Calculations on InGaAl2N4 (Cm) with DFT (r2SCAN) yield a bulk modulus of 185 GPa.
Calculations on SnBi₃ (Pmm2, orthorhombic) with DFT (PBEsol) yield a bulk modulus of 44 GPa.
With PET-OMAD-S (machine-learned potential), we obtain for NiGaSn (F-43m) a bulk modulus of 101 GPa.
Calculations on BaAs₂ (C2/c, monoclinic) with PET-MAD-S 1.6 (machine-learned potential) (remark: doubtful: it relaxed to a cell whose proportions differ from the given one's by over 8%) yield a bulk modulus of 38 GPa.
Calculations on NiGa₂Se₄ (I4̄2m, tetragonal) with PET-OMat-S (machine-learned potential) yield a bulk modulus of 31 GPa.
With DFT (r2SCAN), we obtain for MgSO4 (Cmcm) a bulk modulus of 80 GPa. In the lab, MgSO4 (Cmcm) shows a bulk modulus of 64.11 GPa (neutron powder diffraction to 6.4 GPa at room temperature).
Calculations on GePtO₄ (Cmmm, orthorhombic) with MACE-MPA-0 (machine-learned potential) yield a bulk modulus of 177 GPa.
With PET-OMat-S (machine-learned potential), we obtain for CaCdZn2Se4 (Pmm2) (remark: doubtful: the cell is unstable against strain in DFT) a bulk modulus of 45 GPa.